AlInHf2C (space group P4/mmm, no. 123) / WC / DOS near E_F (about ±0.2 eV) 0.587 states/eV per atom
YRu2Ga2C (space group P4/mmm) / optB88-vdW+SOC / DOS near E_F (about ±0.2 eV) 0.522 states/eV per atom
InLaC (space group P4/nmm, no. 129) / rMS-RPBEl (remark: doubtful) / DOS near E_F (about ±0.2 eV) 0.550 states/eV per atom
rock-salt GaTe (space group Fm-3m), +1.5% biaxial strain in the (001) plane / hybrid DFT (HSE06) / DOS near E_F (about ±0.2 eV) 0.407 states/eV per atom / average Fermi velocity 10.75 10⁵ m/s / ΔE vs. the undeformed cell -0.327 meV per atom / mean in-plane stress (negative in compression) 0.356 GPa
LaAgMgCa (space group F-43m, no. 216) / DFT (r2SCAN) / DOS near E_F (about ±0.2 eV) 0.747 states/eV per atom / average Fermi velocity 3.710 10⁵ m/s / Voigt–Reuss–Hill shear modulus 18.09 GPa / VRH-averaged elastic modulus E 46.85 GPa / stiffness matrix element C11 55.37 GPa / stiffness matrix element C12 29.43 GPa
CuNiSn (space group P4/nmm) / SCAN / DOS near E_F (about ±0.2 eV) 0.560 states/eV per atom
PtLa2Ge (space group Amm2, no. 38) / hybrid DFT (HSE06) / DOS near E_F (about ±0.2 eV) 0.305 states/eV per atom / average Fermi velocity 4.560 10⁵ m/s / Voigt–Reuss–Hill shear modulus 28.90 GPa / VRH-averaged elastic modulus E 76.64 GPa / ν_H 0.326 / longitudinal wave velocity of the polycrystalline aggregate 3.619 km/s
Cu4PtTi (space group F-43m, no. 216), under +1.5% shear between [110] and [001] / DFT (r2SCAN) / DOS near E_F (about ±0.2 eV) 0.373 states/eV per atom / ΔE vs. the undeformed cell 0.567 meV per atom / shear stress component 1.019 GPa
AgBaGe3 (space group I4mm, no. 107) / optB88-vdW / DOS near E_F (about ±0.2 eV) 0.280 states/eV per atom
In2Sn2STe4 (space group P-3m1, no. 164) / DFT (LDA) / DOS near E_F (about ±0.2 eV) 0.201 states/eV per atom / Voigt–Reuss–Hill shear modulus 12.20 GPa / VRH-averaged elastic modulus E 33.14 GPa / stiffness matrix element C11 73.16 GPa / stiffness matrix element C12 33.62 GPa / stiffness matrix element C13 27.51 GPa
NiIrSrP2 (space group I-4m2, no. 119), with the lattice vectors of CaIrNiP2 / hybrid DFT (HSE06) / DOS near E_F (about ±0.2 eV) 0.331 states/eV per atom
BaSrPt2Ge6 (space group Amm2), -1% uniaxial strain along [001] / optB86b-vdW / DOS near E_F (about ±0.2 eV) 0.327 states/eV per atom
L12 CoNi3 (space group Pm-3m, no. 221), +0.8% (001) biaxial strain / hybrid DFT (HSE06) (remark: doubtful: the cells may be in different spin or electronic states, so their differences needn't come from the stated change) / DOS near E_F (about ±0.2 eV) 0.320 states/eV per atom / spin polarization near E_F -42.13 % / highest spin moment of any atom 2.340 Bohr magnetons / ΔE vs. the undeformed cell 50.30 meV per atom / mean in-plane stress (negative in compression) -3.883 GPa; vs observed: unstrained CoNi3 (alloy, Fm-3m): ordered moment = 1.9 μB (for Co, neutron diffuse scattering)
BaLaAl2O6 (space group Fm-3m) / DFT-PBEsol / DOS near E_F (about ±0.2 eV) 0.778 states/eV per atom / Voigt–Reuss–Hill shear modulus 78.28 GPa / VRH-averaged elastic modulus E 204.5 GPa / stiffness matrix element C11 262.7 GPa / stiffness matrix element C12 132.6 GPa / stiffness matrix element C44 88.58 GPa
ZnCu2Au (space group I-4m2, no. 119) / HSEsol / DOS near E_F (about ±0.2 eV) 0.228 states/eV per atom / average Fermi velocity 14.12 10⁵ m/s
MoTiN (space group Imma, no. 74) / DFT-PBEsol / DOS near E_F (about ±0.2 eV) 0.609 states/eV per atom / Voigt–Reuss–Hill shear modulus 112.6 GPa / VRH-averaged elastic modulus E 290.8 GPa / intraband plasma frequency ω_p (isotropic average) 3.980 eV / mean ρ_0 × λ over crystal directions 11.47 10⁻¹⁶ Ω m² / ν_H 0.291
PdTiS2 (space group P-6m2, no. 187) / OFR2 / DOS near E_F (about ±0.2 eV) 0.824 states/eV per atom / average Fermi velocity 2.496 10⁵ m/s
ScGe2InSe5 (space group P3m1) / HSE12s / DOS near E_F (about ±0.2 eV) 0.255 states/eV per atom
RuTa5 (space group C2/m, no. 12), uniaxially strained by +3% along [010] / optB88-vdW / DOS near E_F (about ±0.2 eV) 0.687 states/eV per atom
InGa3P2Bi2 (space group P-4m2, no. 115) / hybrid DFT (HSE06) / DOS near E_F (about ±0.2 eV) 0.051 states/eV per atom
PdPt2Rh (space group P4/mmm, no. 123) / DFT-PBEsol / DOS near E_F (about ±0.2 eV) 1.946 states/eV per atom / average Fermi velocity 2.841 10⁵ m/s / Voigt–Reuss–Hill shear modulus 88.08 GPa / VRH-averaged elastic modulus E 238.0 GPa / stiffness matrix element C11 389.3 GPa / stiffness matrix element C12 191.2 GPa
InGa2AsSb2 (space group P3m1) / DFT (r2SCAN) / DOS near E_F (about ±0.2 eV) 0.054 states/eV per atom
Rh2LaB2O (space group I4/mmm, no. 139) / DFT-PBEsol / DOS near E_F (about ±0.2 eV) 0.359 states/eV per atom / Voigt–Reuss–Hill shear modulus 97.07 GPa / VRH-averaged elastic modulus E 251.9 GPa / stiffness matrix element C11 315.2 GPa / stiffness matrix element C12 167.2 GPa / stiffness matrix element C13 145.3 GPa
Cu2Ni3La (space group P6/mmm, no. 191), -2.4% (0001) biaxial strain / HISS / DOS near E_F (about ±0.2 eV) 0.275 states/eV per atom / ΔE vs. the undeformed cell 14.36 meV per atom / mean in-plane stress (negative in compression) -6.968 GPa